Crystal, System, Method, Remark, Result, experimental value
rock-salt MgS, -, GGA-PBEsol, -, cell volume per atom 17 A^3/atom, volume = 17.61 Å³/atom (diffraction)
Bi2Sb4Te9, "neutral tellurium-site vacancy (VTe) (site 8 of 9) in a sheet, 30-atom cell", LAK, doubtful, electron affinity χ 4.2 eV, -